We ran r2SCAN on AlN (aluminum nitride) (P42/mnm, tetragonal) and found that its stiffness matrix element C33 is 432.8 GPa, its stiffness matrix element C44 is 111.7 GPa, its Poisson's ratio ν_H in the Hill approximation is 0.271, its hardness (Vickers, empirical estimate) is 16.33 GPa, its aggregate compressional wave velocity V_P is 10.46 km s⁻¹ and its isotropic aggregate V_S is 5.860 km s⁻¹. In the lab, AlN (P63mc) shows a Poisson's ratio of 0.24 (ceramic, substrate material), a Knoop hardness of 12 GPa (295 K), a longitudinal speed of sound of 10400 m/s (single crystal, thickness extensional mode) and a transverse speed of sound of 6280 m/s (ceramic).

We ran HSE06 on SrPtSi3 (strontium platinum silicide) (I4mm, tetragonal) and found that its stiffness matrix element C33 is 199.0 GPa, its stiffness matrix element C44 is 71.61 GPa, its Poisson's ratio ν_H in the Hill approximation is 0.254, its aggregate compressional wave velocity V_P is 5.402 km s⁻¹, its isotropic aggregate V_S is 3.104 km s⁻¹ and its Debye characteristic temperature from elastic data is 389.0 K. In the lab, it shows a Debye temperature of 343 K (polycrystal, calorimetric, low-temperature heat capacity).

We ran PBEsol on intermetallic ZrNbMo4 (P-3m1, trigonal) and found that its stiffness matrix element C33 is 263.8 GPa, its stiffness matrix element C44 is 99.09 GPa, its Poisson's ratio ν_H in the Hill approximation is 0.345, its aggregate compressional wave velocity V_P is 5.792 km s⁻¹, its isotropic aggregate V_S is 2.814 km s⁻¹ and its Debye characteristic temperature from elastic data is 370.6 K.

When HfZr2CN2 (I4mm, tetragonal) is calculated with PBEsol, the stiffness matrix element C33 is 552.5 GPa, the stiffness matrix element C44 is 156.2 GPa, the direction-averaged ω_p is 6.494 eV, the intraband plasma energy for polarisation parallel to the basal plane is 7.187 eV, the Drude plasma energy ħω_p along the c axis is 4.819 eV and the ⟨ρλ⟩ (orientational average) is 10.38 10⁻¹⁶ Ω m².

When intermetallic V2Mn3 (I4/mmm, tetragonal) is calculated with PBEsol, the stiffness matrix element C33 is 495.8 GPa, the stiffness matrix element C44 is 96.22 GPa, the Poisson's ratio ν_H in the Hill approximation is 0.305, the aggregate compressional wave velocity V_P is 7.406 km s⁻¹, the isotropic aggregate V_S is 3.923 km s⁻¹ and the Debye characteristic temperature from elastic data is 582.8 K.

When VSe4 (vanadium selenide) (P4/mcc, tetragonal) is calculated with SG4, the stiffness matrix element C33 is 128.3 GPa, the stiffness matrix element C44 is 21.48 GPa, the Poisson's ratio ν_H in the Hill approximation is 0.244, the aggregate compressional wave velocity V_P is 4.166 km s⁻¹, the isotropic aggregate V_S is 2.425 km s⁻¹ and the Debye characteristic temperature from elastic data is 294.2 K.

We ran PBEsol on intermetallic ZrPd8 (I4/mmm, tetragonal) and found that its stiffness matrix element C33 is 247.7 GPa, its stiffness matrix element C44 is 97.89 GPa, its max. Γ phonon freq. (computed cell) is 203.2 1/cm, its Poisson's ratio ν_H in the Hill approximation is 0.346, its aggregate compressional wave velocity V_P is 4.994 km s⁻¹ and its isotropic aggregate V_S is 2.423 km s⁻¹.

When intermetallic BaMgAg (P4/nmm, tetragonal) is calculated with PBEsol, the stiffness matrix element C33 is 25.34 GPa, the stiffness matrix element C44 is 11.28 GPa, the Poisson's ratio ν_H in the Hill approximation is 0.370, the aggregate compressional wave velocity V_P is 2.632 km s⁻¹, the isotropic aggregate V_S is 1.196 km s⁻¹ and the Debye characteristic temperature from elastic data is 128.8 K.